| Compound | Space group | Method | Remark | ΔH$_{f}$ [eV per atom] | lab value |
|---|---|---|---|---|---|
| MnNi2In | Fm-3m | PBE | - | -0.10 | formation enthalpy = -98 kJ/mol (give or take 0.021, by direct reaction calorimetry) |
| BiSbS$_{2}$I$_{2}$ | Pmn2$_{1}$ | LDA | doubtful: it includes the strain energy of another functional's geometry | -0.61 | - |
| NbNiGe$_{2}$Si$_{2}$ | C2 | PBEsol | - | -0.10 | - |
| ScAgC$_{2}$ | P4/nmm | PBE | - | 0.15 | - |
| SnC$_{3}$O$_{8}$ | C2/m | PBE | doubtful | 0.21 | - |
| PbHgSSe | P4/mmm | r2SCAN | - | -0.37 | - |
| ZrMoN$_{2}$ | P$\bar{3}$m1 | WC | doubtful: it includes the strain energy of another functional's geometry | -1.02 | - |
| GaAl$_{2}$As$_{2}$Sb | P3m1 | PBEsol | - | -0.26 | - |